## Cs2PtC2 in P-3m1, (11-20) surface, 8.6 Å film
PBEsol results
E_surf: 0.4 J m-2

## K2NiAs2 in Cmcm
PBEsol results
mean atomic volume: 26 Å³ per atom
lab value: volume = 26.32 Å³/atom (diffraction)

## CdMgTe2 in I-42d
PBE+D3 results
calculated band gap: 1.3 eV

## hexagonal cadmium(II) selenide (10-10) surface, 3.8 Å thin film
HSE06+D3(BJ) results
calculated direct gap Eg,dir: 2.597 eV
lab value: bulk CdSe (hexagonal, P63mc): band gap = 1.74 eV

## Se4TaW in Cm
PBE+D3(BJ) results
mean atomic volume: 20 Å³ per atom

## Ba3O6Sc2 (101) surface in I4/mmm, 8.1 Å thin film
PBEsol results
ionization energy: 4.3 eV

## NbS4W in P-6m2, point defect Br_S (next to 3 Nb), on 1 of 16 sublattice sites
LDA results
average DOS within approximately ±0.4 eV of the Fermi level: 0.276 states/eV per atom

## CNZr2 (11-20) surface in R-3m, 6.5 Å thin film
PBEsol results
E_surf: 3.2 J m-2